{"formula": "Ta2Si", "sg": "#140", "case": "biaxially strained by +3% in the (110) plane", "xc": "GGA-PBEsol", "resistivity at 300 K [μΩ cm]": 47.0, "measured": "unstrained Ta2Si (C16, I4/mcm): resistivity 124 μΩ cm"}
{"formula": "AlB2-type TaB2", "sg": "#191", "xc": "r²SCAN", "resistivity at 300 K [μΩ cm]": 11.7, "measured": "resistivity 37.4 μΩ cm (hexagonal)"}
{"formula": "ZrTi3N4", "sg": "#65", "xc": "GGA-PBEsol", "resistivity at 300 K [μΩ cm]": 17.4}
{"formula": "infinite-layer CaCuO2", "xc": "r²SCAN", "resistivity at 300 K [μΩ cm]": 6.5}
{"formula": "Cu", "xc": "r²SCAN", "resistivity at 300 K [μΩ cm]": 1.7, "measured": "resistivity 1.7 μΩ cm (fcc, 293 K)"}
{"formula": "Ti2AlN", "sg": "P63/mmc", "case": "+0.5% biaxial strain in the (0001) plane", "xc": "GGA-PBEsol", "resistivity at 300 K [μΩ cm]": 18.2, "measured": "unstrained Ti2AlN (P63/mmc): resistivity 34.3 μΩ cm (300 K, residual resistivity ratio 2.8)"}
{"formula": "δ′-NbN", "case": "biaxially strained by +1% in the (0001) plane", "xc": "GGA-PBEsol", "resistivity at 300 K [μΩ cm]": 15.0, "measured": "unstrained NbN (phase not stated): resistivity 60 μΩ cm (293 K)"}
{"formula": "Sc2C", "sg": "R-3m", "xc": "GGA-PBEsol", "resistivity at 300 K [μΩ cm]": 39.3}
{"formula": "TiNbN2", "sg": "#187", "xc": "GGA-PBEsol", "remark": "doubtful", "resistivity at 300 K [μΩ cm]": 33.6}
{"formula": "AlB2-type YB2", "sg": "P6/mmm", "case": "-1.5% biaxial strain in the (10-10) plane", "xc": "r²SCAN", "resistivity at 300 K [μΩ cm]": 14.0, "measured": "unstrained YB2 (P6/mmm): resistivity 39 μΩ cm (298 K)"}
{"formula": "TiHfC2", "sg": "#141", "case": "same cell size and shape as TiTaC2", "xc": "GGA-PBEsol", "resistivity at 300 K [μΩ cm]": 12.7}
{"formula": "rocksalt ScP", "sg": "#225", "case": "pressure: 4 GPa", "xc": "r²SCAN", "resistivity at 300 K [μΩ cm]": 12.6}
{"formula": "CrB-type ScSi", "sg": "Cmcm", "xc": "GGA-PBEsol", "resistivity at 300 K [μΩ cm]": 17.4, "measured": "resistivity 30 μΩ cm (293 K)"}
{"formula": "HfRuPtSi2", "sg": "#119", "xc": "GGA-PBEsol", "resistivity at 300 K [μΩ cm]": 22.0}
{"formula": "WMoGe2Si2", "sg": "#123", "xc": "GGA-PBEsol", "resistivity at 300 K [μΩ cm]": 17.5}
{"formula": "D022 NbPd3", "sg": "#139", "xc": "GGA-PBEsol", "resistivity at 300 K [μΩ cm]": 12.6}
{"formula": "B2 ScAg", "sg": "Pm-3m", "case": "at 2.5 GPa", "xc": "r²SCAN", "resistivity at 300 K [μΩ cm]": 18.3}
{"formula": "CaCu2Si2", "sg": "I4/mmm", "xc": "GGA-PBEsol", "resistivity at 300 K [μΩ cm]": 8.4}
{"formula": "face-centered cubic Ti", "xc": "GGA-PBEsol", "resistivity at 300 K [μΩ cm]": 36.1, "measured": "Ti (hexagonal): resistivity 42 μΩ cm (ideal (bulk) value)"}
{"formula": "bcc Ta", "xc": "r²SCAN", "resistivity at 300 K [μΩ cm]": 14.3, "measured": "resistivity 13.5 μΩ cm (298 K)"}
{"formula": "NbMo", "sg": "#129", "case": "(2,2) superlattice", "xc": "GGA-PBEsol", "resistivity at 300 K [μΩ cm]": 4.7}
{"formula": "AlB2-type ZrB2", "case": "biaxially strained by -1.6% in the (11-20) plane", "xc": "r²SCAN", "resistivity at 300 K [μΩ cm]": 4.7, "measured": "unstrained ZrB2 (hexagonal, P6/mmm): resistivity 9.2 μΩ cm"}
{"formula": "TiAg", "sg": "#164", "xc": "GGA-PBEsol", "resistivity at 300 K [μΩ cm]": 82.4}
{"formula": "rock-salt ScSb", "sg": "Fm-3m", "case": "at 3 GPa", "xc": "GGA-PBEsol", "resistivity at 300 K [μΩ cm]": 13.7}
{"formula": "rocksalt HfN", "case": "pressure: 20 GPa", "xc": "r²SCAN", "resistivity at 300 K [μΩ cm]": 11.5, "measured": "HfN (Fm-3m) at ambient pressure: resistivity 32 μΩ cm (300 K)"}
{"formula": "ZrTiN2", "sg": "#160", "xc": "GGA-PBEsol", "resistivity at 300 K [μΩ cm]": 26.6}
{"formula": "body-centered cubic Rb", "xc": "r²SCAN", "resistivity at 300 K [μΩ cm]": 5.0, "measured": "resistivity 12.5 μΩ cm (bcc, 293 K)"}
{"formula": "Ti2AlC MAX phase", "sg": "#194", "case": "biaxially strained by -1.5% in the (0001) plane", "xc": "GGA-PBEsol", "resistivity at 300 K [μΩ cm]": 11.1, "measured": "unstrained Ti2AlC (P63/mmc): resistivity 36 μΩ cm (295 K)"}
{"formula": "Ta2Be", "sg": "#140", "xc": "GGA-PBEsol", "resistivity at 300 K [μΩ cm]": 36.1}
{"formula": "α-Ca", "xc": "r²SCAN", "resistivity at 300 K [μΩ cm]": 5.9, "measured": "resistivity 3.45 μΩ cm (given as electrical conductivity)"}
{"formula": "B2 TiRu", "sg": "Pm-3m", "xc": "r²SCAN", "resistivity at 300 K [μΩ cm]": 5.3}
{"formula": "IrO2", "sg": "P42/mnm", "xc": "GGA-PBEsol", "resistivity at 300 K [μΩ cm]": 8.0, "measured": "resistivity 50 μΩ cm (300 K)"}